Q: What does PBEsol+DMFT give for CrAl2ScN (P4/mmm, No. 123)?
A: The largest lasting moment of a d shell in the paramagnet is 1.403 μB, the largest instantaneous moment of a d shell is 2.429 μB and the mass enhancement of the quasiparticles is 1.879.

Q: What does MACE-MPA-0+D3(BJ) (machine-learned potential) give for CdHgZn2S4 (Cm, No. 8)?
A: The volume is 22.4 Å³/atom.

Task: estimate the DFT (PBEsol) result for Ag2B2S3Se (C2, No. 5).
Answer: shear modulus (Hill average) 17.23 GPa, Young's modulus (Hill average) 48.76 GPa, Poisson's ratio (Hill average) 0.415, longitudinal speed of sound in a polycrystal 4.762 km/s, transverse speed of sound in a polycrystal 1.811 km/s and elastic Debye temperature 241.2 K

Task: estimate the DFT (PBEsol) result for KHg2InSe4 (I222, No. 23).
Answer: transverse speed of sound in a polycrystal 1.236 km/s and elastic Debye temperature 132.1 K

Q: What does hybrid DFT (HSE06) give for Ag2ZnSiSTe3 (Cm)?
A: The formation energy is -0.32 eV/atom.

Q: What does DFT (PBEsol) give for Zn5SSe4 (I-4m2, No. 119)?
A: The volume is 21.7 Å³/atom.

Q: What does DFT (PBEsol) give for chalcopyrite-type ZnSiP2 (remark: without LO-TO splitting)?
A: The highest zone-center phonon is 485 cm-1.
Experiment gives it a highest zone-centre phonon of 494 cm⁻¹ (optical phonon spectroscopy).

Q: What does HSE06+D3 give for HfZrS3Se (Pm, No. 6)?
A: The lattice constant a is 6.113 Å, the lattice constant b is 3.670 Å, the lattice constant c is 6.345 Å, the density is 5.189 g/cm³, the mean distance to the nearest neighbour is 2.556 Å and the β of the conventional cell is 90.19 °.

Q: What does MACE-MPA-0+D3(BJ) (machine-learned potential) give for alpha-ZnP2 (shear strain of +3% between the [001] and [100] directions)?
A: The energy relative to the unstrained cell is 1.660 meV/atom and the shear stress is 0.921 GPa.

Q: What does PBEsol+DMFT give for ilmenite NiTiO3 (R-3, No. 148) (-1% [0001] uniaxial strain) (remark: not the ground state)?
A: The largest lasting moment of a d shell in the paramagnet is 1.853 μB and the largest instantaneous moment of a d shell is 1.897 μB.

Task: estimate the r2SCAN+D3(BJ) result for HfZrSnS6 (R3, No. 146).
Answer: calculated smallest direct gap 1.335 eV

Q: What does DFT (r2SCAN) give for AgCu2SbTe4 (I-42m, No. 121)?
A: The lowest optical phonon at the zone centre (negative if imaginary) is 38.29 cm⁻¹.

Task: estimate the GW (G0W0 from r2SCAN) result for InGaZnO4 (R3m) (at 2.5 GPa).
Answer: calculated smallest direct gap 3.248 eV
Experiment gives InGaZnO4 (R-3m) at ambient pressure a band gap of 3.5 eV (single crystal).

Q: What does hybrid DFT (HSE06) give for La4In3Ga (R-3m, No. 166)?
A: The lowest optical phonon at the zone centre (negative if imaginary) is 53.32 cm⁻¹.

Task: estimate the r2SCAN+D3(BJ) result for La4AsPI4 (C2/m).
Answer: volume 35.9 Å³/atom

Q: What does r2SCAN+D3(BJ) give for SnGe5P6 (Cm, No. 8) (at 6 GPa)?
A: The volume is 20.1 Å³/atom.

Q: What does DFT (PBEsol) give for TaMoW8 (P-1, No. 2)?
A: The calculated band gap is 0.00 eV.

Q: What does DFT (PBEsol) give for SrMgS2O8 (P-3m1, No. 164)?
A: The electron effective mass is 0.52 m_e.

Q: What does DFT (r2SCAN) give for Hg2Zn5S4Se3 (R3m, No. 160)?
A: The volume is 22.6 Å³/atom.

Task: estimate the r2SCAN+D3(BJ)-ATM result for CuAgHgSnS4 (I-4, No. 82).
Answer: energy of mixing from Cu2HgSnS4 and Ag2HgSnS4 in the I-42m structure -2.293 meV/atom

Q: What does PBEsol on HSE06 bands+SOC give for MgZn2S3 (P3m1)?
A: The hole mobility at 300 K (in the basal plane) is 29.12 cm²/(V s), the hole mobility at 300 K (along c) is 6.859 cm²/(V s), the hole mobility at 300 K (in the strained plane, on average) is 29.12 cm²/(V s) and the hole mobility at 300 K (normal to the strained plane) is 6.859 cm²/(V s).

Task: estimate the mBEEF result for ScPtPd2 (P4/mmm, No. 123).
Answer: density of states within about 0.2 eV of the Fermi level 0.707 states/eV per atom and mean Fermi velocity 3.842 10⁵ m/s

Q: What does PBE0-1/3 give for Ba2RhVO6 (Fm-3m)?
A: The volume is 12.2 Å³/atom.

Task: estimate the r2SCAN+rVV10 result for KSnClI2 (P21/m, No. 11).
Answer: electron effective mass 0.61 m_e